- ScGeNO$_2$ (No. 74): BLYP calculated minimum direct band gap 1.107 eV
- AlIn$_4$AuSe$_8$ (No. 111): HSE06 calculated minimum direct band gap 1.221 eV
- AgK$_3$Cl$_4$ (No. 65), with the lattice vectors of K$_3$NaCl$_4$: evGW0@r2SCAN calculated minimum direct band gap 6.006 eV
- RbInO2 (R-3m), +1.5% uniaxial strain along [0001]: r2SCAN+rVV10 calculated minimum direct band gap 2.876 eV
- ZnO (No. 160): HSE06 calculated minimum direct band gap 2.504 eV; vs experimental value: ZnO (P63mc): band gap = 3.44 eV
- Cd$_2$PbTe$_3$ (No. 31): GW (G0W0@r2SCAN) calculated minimum direct band gap 1.897 eV
- Cs2P2SO5 (Imm2), +2% biaxial strain in the (001) plane, other dimensions held: HSE06 calculated minimum direct band gap 5.533 eV
- SrCa2Al2As4 (C2/m): HSE06 calculated minimum direct band gap 1.305 eV
- Ga$_2$CuAsS$_2$ (No. 119), uniaxial strain ∥ [100]: -2%: HISS calculated minimum direct band gap 1.696 eV, strain energy 3.183 meV atom⁻¹, stress along the uniaxial loading direction (positive for tension) -2.580 GPa
- NbSrNO$_2$ (No. 108), uniaxial strain ∥ [110]: -0.5%: HSE06 calculated minimum direct band gap 2.985 eV, strain energy 0.246 meV atom⁻¹, stress along the uniaxial loading direction (positive for tension) -1.228 GPa; vs experimental value: unstrained NbSrNO2 (alloy, I4/mcm): band gap = 1.9 eV (optical absorption edge)
- RbNaCa2P2 (P4mm): HSE06 calculated minimum direct band gap 1.855 eV
- CdZn4Se4Te (R3m), +0.8% biaxial strain in the (11-20) plane: M08-HX calculated minimum direct band gap 3.084 eV
- HgSiSbH (No. 156): rev-vdW-DF2 calculated minimum direct band gap 1.905 eV
- ZnMg$_3$CdS$_2$Te$_3$ (No. 8), -2.4% (001) biaxial strain: HSE06 calculated minimum direct band gap 2.167 eV
- In$_2$CuAuO$_4$ (No. 187): LAK calculated minimum direct band gap 1.153 eV
- Al$_5$In$_2$As$_4$P$_3$ (No. 160): PBE0+SOC calculated minimum direct band gap 2.471 eV
- AlGa$_3$P$_2$As$_2$ (No. 160), +1% (11-20) biaxial strain: HSE06 calculated minimum direct band gap 1.884 eV
- SnZrO$_4$ (No. 65), external pressure of 8 GPa: QSGW calculated minimum direct band gap 5.440 eV
- HgCd$_2$Mg$_3$S$_6$ (No. 156): PBEsol calculated minimum direct band gap 1.064 eV
- TaKF$_6$ (No. 225), with the lattice vectors of TlTaF$_6$: r2SCAN0 calculated minimum direct band gap 9.866 eV
- TeP2O6F2 (P-3): SCAN+rVV10 calculated minimum direct band gap 4.194 eV
- CaRbCsI$_4$ (No. 107): PBEsol calculated minimum direct band gap 3.709 eV
- AlSb (F-43m), +2.4% biaxial strain in the (110) plane, other dimensions held: r²SCAN calculated minimum direct band gap 1.480 eV; vs experimental value: unstrained AlSb (F-43m): smallest direct gap = 2.27 eV (300 K)
- SnIrScMg (No. 216): TASK calculated minimum direct band gap 1.656 eV
- Al$_3$BAs$_4$ (No. 25): SCAN calculated minimum direct band gap 1.141 eV
- LuBrI2 (P21/m): PBEsol+D3 calculated minimum direct band gap 2.469 eV
- AgAlSe2O8 (C2/m): GAM calculated minimum direct band gap 2.407 eV
- In$_2$Sc$_2$Y$_3$N$_7$ (No. 166): EV93 calculated minimum direct band gap 1.387 eV
- AuScBa$_2$O$_6$ (No. 225): HISS calculated minimum direct band gap 3.810 eV
- SOCl$_2$ (No. 11), external pressure of 1 GPa: r2SCAN+D3(BJ) calculated minimum direct band gap 3.796 eV
- SrAu2GeS2Se2 (C2), on the lattice of SrAg2GeS2Se2: r²SCAN (remark: doubtful: the gap is so narrow that the bands may be crossed or inverted) calculated minimum direct band gap 0.195 eV
- AlPtHfLi (No. 216): GW (G0W0@HSE06) calculated minimum direct band gap 2.571 eV